* β-W, (110)-oriented surface, 8.0 Å film: r2SCAN meta-GGA work function 4.6 eV; vs measured: W (bcc, Im-3m): work function 5.25 eV ((110) face, thermionic emission)
* monoclinic AgCoY₄ (No. 15), (110)-oriented surface, 13.5 Å film: HISS work function 3.2 eV
* tetragonal NiPt₄ (No. 87): r2SCAN meta-GGA a 6.122 Å, c 3.888 Å, volumetric mass density 19.12 g/cc, average nearest-neighbor distance ⟨d_NN⟩ 2.708 Å, average bond length from Ni to its 12 closest atoms 2.734 Å
* TaSe2 (P-6m2), Ru substituting for Ta (site 1 of 3), 1 in 16: rVV10 (remark: doubtful: the cells may differ in a second way, such as a distortion that only some of them made, so their differences needn't come from the stated change) substitutional energy 0.6 eV
* TiCuAu8 (C2/m): MACE-MPA-0 (machine-learned potential) VRH shear modulus G 25.99 GPa, E_VRH 73.32 GPa, maximum phonon frequency at Γ (simulation cell) 177.3 cm^-1, enthalpy of mixing ΔH_mix from the C2/m end members TiAu₉ and TiCu₉ -14.84 meV/atom, Poisson's ratio ν_H in the Hill approximation 0.410, longitudinal sound velocity v_l (polycrystalline) 3.249 km/s
* chalcopyrite InAgSe₂, indium-site chromium, 1 in 8: HSE06 hybrid DFT (remark: doubtful) calculated largest eigenvalue gap in the neighborhood of the Fermi level 0.413 eV; vs measured: undoped InAgSe2 (I-42d): band gap 1.18 eV
* trigonal Fe₅Si (No. 164), (101̄0)-oriented surface, 6.8 Å film: r2SCAN meta-GGA work function 4.3 eV
* 2H-WTe₂, tungsten-site ruthenium, 25% Ru: PBEsol+DMFT highest long-lived on-site d-electron moment in the paramagnetic (PM) phase 0.257 μ_B, max. d-shell μ_inst 1.447 μ_B